Calculated properties

According to DFT-PBEsol, SnWO5 (space group I4mm) (at 15 GPa) has an average volume per atom of 16 Å³/atom.

When InBO3 (R-3c) is measured, the band gap is 5.4 eV (powder). At the MS2 level, calcite-type InBO3 (space group R-3c) shows a theoretical bandgap energy of 3.2 eV.

At the DFT-r2SCAN level, NiZn3 (space group Pm-3m) (lattice fixed to that of NiPt3) shows a net magnetization of 0.0 μ_B/atom.

According to DFT-PBE, CdHgBeTe3 (space group P3m1) (+1.5% [1-100] uniaxial strain) has a reciprocal of the direction-averaged inverse hole effective mass of 0.122 m_e, an E_strain of 0.839 meV/atom and a uniaxial stress (+ tensile, − compressive) of 0.596 GPa.

Experimentally, unstrained TiO2 (anatase, I41/amd) has a hole mass of 0.8 m_e (298 K). At the DFT-PBEsol level, baddeleyite-type titanium dioxide (-1.6% (001) biaxial strain) shows a reciprocal of the direction-averaged inverse hole effective mass of 0.882 m_e, an E_strain of 7.078 meV/atom and a direction-averaged in-plane stress σip (positive for tension) of -7.219 GPa.

According to DFT-PBEsol, Co3Ag (space group Pmmm) (+1.5% biaxial strain in the (001) plane) has an average volume per atom of 12 Å³/atom.

According to DFT-PBEsol, La2YLuO6 (space group P3m1) (-1.5% (0001) biaxial strain) has an E_strain of 5.850 meV/atom and a direction-averaged in-plane stress σip (positive for tension) of -4.277 GPa.

At the DFT (LDA) level, CuAsCl4 (space group C2/m) shows a theoretical bandgap energy of 0.2 eV.

When GaP (P63mc) is measured, the band gap is 2.19 eV (nanostructure, film, 10 K, photoluminescence excitation). At the HSE06@PBE level, wurtzite GaP (space group P63mc) (on the lattice of AlP) shows a theoretical smallest valence-to-conduction band gap at the same k-point of 2.061 eV.

At the GW (G₀W₀@PBE) level, barium aluminum tantalate (Ba2AlTaO6) (space group Fm-3m) shows a theoretical bandgap energy of 5.1 eV.

At the DFT-r2SCAN level, 4Hb-TaSe2 (space group P63/mmc) shows a density of electronic states g(E) within roughly 0.4 eV on either side of the Fermi level of 0.512 states/eV per atom.

According to DFT-PBEsol, Hf2Zr2VN5 (space group R-3m) has a density of electronic states g(E) within roughly 0.2 eV on either side of the Fermi level of 0.405 states/eV per atom.